First-principles data

| compound | space group | system | functional | result | observed |
|---|---|---|---|---|---|
| NiZrGe half-Heusler | - | - | PBEsol | elastic stiffness coefficient c44 85.53 GPa; VRH Poisson's ratio 0.261; polycrystalline longitudinal sound velocity 5.972 km/s; isotropic aggregate VS 3.394 km/s; Debye temperature (elastic) 441.8 K | - |
| B1 strontium monotelluride | - | under 2 GPa | PBEsol | elastic stiffness coefficient c44 14.58 GPa; VRH Poisson's ratio 0.269; polycrystalline longitudinal sound velocity 3.830 km/s; isotropic aggregate VS 2.154 km/s; Debye temperature (elastic) 219.9 K | - |
| NbTaN2 | P-3m1 | - | PET-MAD-S 1.6 (machine-learned potential) | elastic stiffness coefficient c44 183.5 GPa; VRH Poisson's ratio 0.215; polycrystalline longitudinal sound velocity 6.559 km/s; isotropic aggregate VS 3.953 km/s; Debye temperature (elastic) 591.6 K | - |
| ZnMgTe2 | P3m1 | - | PET-OMAD-S (machine-learned potential) | elastic stiffness coefficient c44 12.71 GPa; VRH Poisson's ratio 0.333; polycrystalline longitudinal sound velocity 3.619 km/s; isotropic aggregate VS 1.810 km/s; Debye temperature (elastic) 193.3 K | - |
| delafossite CuInO2 | R-3m | - | BLYP | elastic stiffness coefficient c44 17.86 GPa; VRH Poisson's ratio 0.356; polycrystalline longitudinal sound velocity 5.100 km/s; isotropic aggregate VS 2.414 km/s; Debye temperature (elastic) 327.5 K | - |
| SnPbSe2 | R-3m | - | PBEsol | elastic stiffness coefficient c44 50.02 GPa; VRH Poisson's ratio 0.258; polycrystalline longitudinal sound velocity 3.631 km/s; isotropic aggregate VS 2.074 km/s; Debye temperature (elastic) 227.7 K | - |
| trigonal trimagnesium diantimonide | - | - | PET-OMAD-S (machine-learned potential) | elastic stiffness coefficient c44 18.03 GPa; VRH Poisson's ratio 0.313; polycrystalline longitudinal sound velocity 4.171 km/s; isotropic aggregate VS 2.176 km/s; Debye temperature (elastic) 245.6 K | longitudinal speed of sound = 3.794 km/s (polycrystal, resonant ultrasound spectroscopy), transverse speed of sound = 1.98 km/s, Debye temperature = 241 K (single crystal, calorimetric, T^3 term of low-temperature heat capacity) |
| indium metal | I4/mmm | - | r2SCAN | elastic stiffness coefficient c44 8.29 GPa; ħω_p (directional average) 10.88 eV; ħω_p,ab 11.11 eV; free-carrier plasma energy in the c direction 10.40 eV; mean ρ0 × λ over crystal directions 7.037 10⁻¹⁶ Ω m²; ρ0λ within the basal plane 6.721 10⁻¹⁶ Ω m² | C44 = 6.46 GPa (single crystal), plasma energy = 10.9 eV (unrestricted Drude plus two-Lorentz fit) |